TiNi (P4/nmm) / HSE06 hybrid DFT / softest optical mode frequency at q = 0 (negative if unstable): 152.6 cm⁻¹
Ba4PtP (P2/m), +0.5% (010) biaxial strain / MACE-MPA-0 (machine-learned potential) / volume per atom: 49.3 Å³ per atom
Ga2Al2In3P7 (Imm2) / r2SCAN meta-GGA / softest optical mode frequency at q = 0 (negative if unstable): 55.46 cm⁻¹
NaK2Rb2F5 (C2/m) / r2SCAN meta-GGA / calculated smallest valence-to-conduction band gap at the same k-point: 6.612 eV
As2Se3 (C2/m), uniaxial [010] strain of -1% / PBEsol+D3(BJ) (remark: doubtful: the gap is so narrow that the bands may be crossed or inverted) / calculated bandgap: 0.11 eV; vs measured: unstrained As2Se3 (P21/c): band gap 1.99 eV (single crystal, 10 K, electroabsorption)
BaSr3Bi2In2S10 (Cm) / r2SCAN meta-GGA / static relative permittivity: 26.4
LiZrCu4 (F-43m), +4.5% shear deformation between [110] and [001] / r2SCAN meta-GGA / density of states within about 0.2 eV of the Fermi energy: 0.551 states/eV per atom / energy relative to the unstrained structure: 5.854 meV atom⁻¹ / shear stress: 2.959 GPa
Sc2SbBi (P63/mmc), +1.5% biaxial (0001) strain at constant perpendicular cell length / GGA-PBEsol / density of states within about 0.2 eV of the Fermi energy: 0.237 states/eV per atom / energy relative to the unstrained structure: 5.190 meV atom⁻¹ / ⟨σ∥⟩ (tension positive): 2.086 GPa
ZrTiSn2C4 (P3m1) / r2SCAN meta-GGA / formation enthalpy: 0.20 eV atom⁻¹
ZnSiN2 (P3m1), uniaxial [11-20] strain of +1.5% / r2SCAN meta-GGA / energy relative to the unstrained structure: 1.964 meV atom⁻¹ / axial stress under uniaxial loading (tensile positive): 4.109 GPa
TiV2CN2 (Cm) / GGA-PBEsol / formation enthalpy: -1.02 eV atom⁻¹
InAl2Se3 (C2/m), lattice fixed to that of InAl2Te3 / HSE06+D3(BJ) (remark: without LO-TO splitting) / top zone-centre optical mode: 392 cm⁻¹
BaMgPH (P63mc), -1% (0001) biaxial strain / PBEsol+D3(BJ)+SOC / energy relative to the unstrained structure: 1.496 meV atom⁻¹ / ⟨σ∥⟩ (tension positive): -1.129 GPa
SrWF6 (P312) / r2SCAN meta-GGA / cell parameter a: 5.394 angstrom / cell parameter along the c axis: 5.377 angstrom / mass density: 4.723 g cm⁻³ / mean nearest-neighbor separation: 2.025 angstrom
NbTiB4 (P6/mmm), on the lattice of ZrTiB4 / HSE06 hybrid DFT / calculated bandgap: 0.00 eV
Nb2GaAl3 (R-3m), P = 9 GPa / MACE-MPA-0 (machine-learned potential) / softest optical mode frequency at q = 0 (negative if unstable): 72.57 cm⁻¹
MgHg3S2Te2 (R3m), +2% (0001) biaxial strain / MACE-MPA-0 (machine-learned potential) / energy relative to the unstrained structure: 6.218 meV atom⁻¹ / ⟨σ∥⟩ (tension positive): 1.548 GPa
Ca2HgZnS4 (R3m) / HSE06 hybrid DFT / formation enthalpy: -1.26 eV atom⁻¹
MgZnS2 (I41/amd) / HSE06 hybrid DFT / calculated smallest valence-to-conduction band gap at the same k-point: 2.396 eV
Pt6SnPb5 (R32) / OFR2 / density of states within about 0.4 eV of the Fermi energy: 0.442 states/eV per atom
B3N2P (I-4m2) / GGA-PBEsol (remark: doubtful) / directional harmonic mean hole mass ⟨1/mh*⟩⁻¹: 0.272 m0
MgZn5S3Se3 (P3m1) / r2SCAN meta-GGA / calculated smallest valence-to-conduction band gap at the same k-point: 2.237 eV
In2S2Se (Immm) / PET-MAD-S 1.6 (machine-learned potential) / formation enthalpy: -0.68 eV atom⁻¹
Li3PTeSe3 (Cm), +0.75% (100) biaxial strain / BLYP / calculated smallest valence-to-conduction band gap at the same k-point: 1.368 eV